Simulation summary

rock-salt CsH (space group Fm-3m, cubic) / r²SCAN+D4 / rigidity modulus μ of the isotropic aggregate: 6.91 GPa / polycrystalline Young's modulus E: 16.9 GPa / aggregate Poisson's ratio: 0.221 / single-crystal elastic constant C11: 26.9 GPa / single-crystal elastic constant C12: 1.6 GPa / single-crystal elastic constant C13: 1.6 GPa
NaBH4 (space group P4_2/nmc, tetragonal) / SCAN / rigidity modulus μ of the isotropic aggregate: 12.1 GPa / polycrystalline Young's modulus E: 31.1 GPa / aggregate Poisson's ratio: 0.289
Pd2ZrGa (space group Fm-3m) / SCAN / formation enthalpy: -0.79 eV per atom
Ta4AlC3 MAX phase / PBE (remark: the same as without the splitting, since it is a metal in PBE) / highest Γ-point phonon frequency including LO-TO splitting: 671 cm-1
CePt (space group Cmcm) / PBEsol / magnetization M: 0.20 μB per atom
K4Nb2S11 (space group Pca2_1, orthorhombic) / revTPSS / formation enthalpy: -0.96 eV per atom
KTaO3 (space group Pm-3m, cubic) / HSEsol / bulk modulus B_0: 223 GPa [observed: bulk modulus 230 GPa]
Ba5Ta4O15 (space group P-3m1) / PBE+D3 / mean atomic volume: 14.4 Å^3/atom [observed: volume 14.29 Å³/atom (298 K, diffraction)]